CsHgN3O6 [R3] / MACE-MPA-0 (machine-learned potential) / lowest zone-center optical phonon frequency (negative if imaginary) 30.23 cm⁻¹
Al₂CGa [R3̄m, No. 166] / HISS / DOS near EF (about ±0.2 eV) 0.096 states/eV per atom
C₄H₃BrN₂ [P2₁/c, No. 14] / rVV10 / atomic volume 12 A^3/atom [expt.: volume 12.61 Å³/atom (193 K, diffraction)]
Ag₃Cd [P6₃/mmc, No. 194] / hybrid DFT (HSE06) / DOS near EF (about ±0.2 eV) 0.195 states/eV per atom
O₈Pb₂Zr₃ [C2/m, No. 12], (010) biaxial strain, ε = +0.5% / hybrid DFT (HSE06) / calculated VBM–CBM gap 4.5 eV
Cl₆Fr₂GaK [Fm3̄m, No. 225] / DFT (PBEsol) (remark: without LO-TO splitting) / ω_max(Γ) 290 cm⁻¹
CoF₆W [R3̄, No. 148], in the unit cell of CoCrF₆ / DFT (PBEsol) / total magnetic moment per atom 0.1 Bohr magnetons per atom
Ni₂Rh₇ [P3̄1m, No. 162] / MACE-MPA-0 (machine-learned potential) / shear modulus (VRH average) 124.7 GPa / VRH-averaged elastic modulus E 322.8 GPa / C11 455.6 GPa / C12 181.5 GPa / C13 154.2 GPa / C33 458.3 GPa
Ge₂Nb₂TaV [Immm, No. 71] / DFT (PBEsol) (remark: without LO-TO splitting) / ω_max(Γ) 320 cm⁻¹
Ni₅Ru₃ [Cmmm, No. 65], in the unit cell of Fe₃Ni₅ / DFT (r2SCAN) / calculated VBM–CBM gap 0.0 eV
CdInGaGeN4 [I-4], -2% uniaxial strain along [100] / MS0 / calculated VBM–CBM gap 0.8 eV
FeMoO₆Sr₂ [P4/mmm, No. 123], ordering with P4/mmm symmetry, 33% of pairs unlike / DFT (PBEsol) / calculated VBM–CBM gap 0.0 eV [expt.: FeMoO6Sr2 (double perovskite, P4/mmm): band gap 0 eV (metallic, no gap)]
C₇H₆ClNO₂ [P1̄, No. 2] / r²SCAN+D3(BJ) / calculated lowest direct band-gap energy E_dir 3.822 eV
BaMoSe₃ [Pm3̄m, No. 221] / AM05 / atomic volume 25 A^3/atom
Hf₅Si₈Zr₃ [Pm, No. 6] / PET-MAD-S 1.6 (machine-learned potential) / atomic volume 17 A^3/atom
NaScAs2O7 [C2], -1% biaxial strain in the (001) plane / BLYP / atomic volume 14 A^3/atom
wurtzite HgSe [P63mc] / DFT (r2SCAN) / crystal density 7.845 g/cm^3 / mean nearest-neighbour (NN) spacing 2.676 Å / lattice constant a 4.372 Å / unit-cell edge length c 7.150 Å / minimum nearest-neighbour distance for Hg 2.676 Å [expt.: HgSe (cubic, F-43m): density 8.26 g/cm³]
CaO₇Si₂Zr [C2, No. 5] / hybrid DFT (HSE06) / atomic volume 12 A^3/atom [expt.: volume 12.38 Å³/atom (diffraction)]
Al₆CoTiW [P2, No. 3] / PET-OMat-S (machine-learned potential) / ΔEf -0.2 eV atom⁻¹
CoPtPd2 [Pmm2] / DFT (PBEsol) / crystal density 14.02 g/cm^3 / mean nearest-neighbour (NN) spacing 2.637 Å / lattice constant a 2.695 Å / lattice constant b 3.769 Å / unit-cell edge length c 5.443 Å / minimum nearest-neighbour distance for Pt 2.608 Å
Ni₅Si₂Y₂ [P4/mmm, No. 123] / hybrid DFT (HSE06) / atomic volume 15 A^3/atom
AsCaCu [P6̄m2, No. 187] / SCAN+rVV10 / atomic volume 20 A^3/atom
Ni₃Si₅Ta [Imm2, No. 44] / MACE-MPA-0 (machine-learned potential) / lowest zone-center optical phonon frequency (negative if imaginary) 94.18 cm⁻¹
Al₂Fe₃Ti [P4/mmm, No. 123], (001) plane strained biaxially by -3.6%, remaining dimensions unchanged / AM05 / total magnetic moment per atom 0.2 Bohr magnetons per atom